First-principles data

Ba2Sr7 (P-3m1) was studied in HISS, where its calculated energy gap equals 0.00 eV.
Within HISS, ScCoFeGe2 (I-4m2) is found to have a calculated energy gap of 0.00 eV.
Within hybrid DFT (HSE06), the (010) surface plane of ordered Ga0.5Al0.5P0.25Sb0.75 (Cm) (10.5 Å thick layer) is found to have a calculated energy gap of 1.12 eV.
A free-standing 2D crystal of CoI3 (R-3) (3L) was studied in GW (G0W0 from r2SCAN), where its calculated energy gap equals 2.28 eV.
The (110) surface of NbNi2Sn (Fm-3m) (8.7 Å film) was studied in hybrid DFT (HSE06), where its calculated energy gap equals 0.00 eV. When bulk NbNi2Sn (Fm-3m) is measured, the band gap is 0 eV (a metal, no gap).
Within hybrid DFT (HSE06), the (110) surface plane of Au4Ag3Al (P4/mmm) (4.2 Å thick layer) is found to have a calculated energy gap of 0.00 eV.
Ir3Rh5Sn4 (Pm) was studied in HSEsol+SOC, where its calculated energy gap equals 0.00 eV.
A free-standing 2D crystal of TaTi2Sn2Se10 (C2/m) (thickness 1 layer) was studied in r2SCAN+D3(BJ), where its calculated energy gap equals 0.00 eV.
Ag5AuIn4Sb4 (P-1) was studied in DFT (r2SCAN), where its calculated energy gap equals 0.00 eV.
The (111) surface plane of Rb2RuI6 (Fm-3m) (6.4 Å thick layer) was studied in HISS, where its calculated energy gap equals 1.80 eV.
The (110) surface of Nb2VMo (F-43m) (6.7 Å film) was studied in HSEsol, where its calculated energy gap equals 0.00 eV.
Within DFT (r2SCAN), the (111) surface plane of Cs2ThI6 (Fm-3m) (13.7 Å thick layer) is found to have a calculated energy gap of 3.56 eV.
Within GW (G0W0 from HSE06), Ca3Mg6SbP2As3 (P31m) is found to have a calculated energy gap of 2.18 eV.
PtSeS (P3m1) was studied in r2SCAN+D3(BJ), where its calculated energy gap equals 0.18 eV.
The (100) surface plane of SrInN (P4/nmm) (7.7 Å thick layer) was studied in vdW-DF2 (remark: doubtful: the gap is so narrow that the bands may be crossed or inverted), where its calculated energy gap equals 0.11 eV.
Within hybrid DFT (HSE06), the (110) surface plane of Pd7Al3 (C2/m) (7.7 Å thick layer) is found to have a calculated energy gap of 0.00 eV.
Within DFT (r2SCAN), the (10-10) surface plane of Hf3Pt2NiAl3 (P-62m) (18.3 Å thick layer) is found to have a calculated energy gap of 0.00 eV.
The (11-20) surface of Rb2K2BeAs2 (R-3m) (5.7 Å film) was studied in DFT (r2SCAN), where its calculated energy gap equals 0.71 eV.
Within DFT-PBEsol, the (11-20) surface plane of CaCdPH (P6_3mc) (8.4 Å thick layer) is found to have a calculated energy gap of 1.44 eV.
Within hybrid DFT (HSE06), the (100) surface of Cd4ZnTe5 (I-4) (20.2 Å film) is found to have a calculated energy gap of 1.52 eV. Experiment gives bulk Cd4ZnTe5 (alloy, F-43m) a band gap of 1.57 eV (300 K, optical transmission cut-on).
Within rev-vdW-DF2, the (100) surface plane of Pt7SnSb2 (I4/mmm) (5.9 Å thick layer) is found to have a calculated energy gap of 0.00 eV.
Within DFT (r2SCAN), Ca2AgAuAs2 (P-6m2) is found to have a calculated energy gap of 0.00 eV.
The (11-20) surface of In3AlP4 (R-3m) (7.6 Å film) was studied in hybrid DFT (HSE06), where its calculated energy gap equals 0.00 eV. In experiments on In3AlP4 (alloy, P63mc), the band gap is 2.05 eV (nanostructure, 300 K, cathodoluminescence).
Within HSE06+D3, TiSn3S7Se (Pm) is found to have a calculated energy gap of 0.90 eV.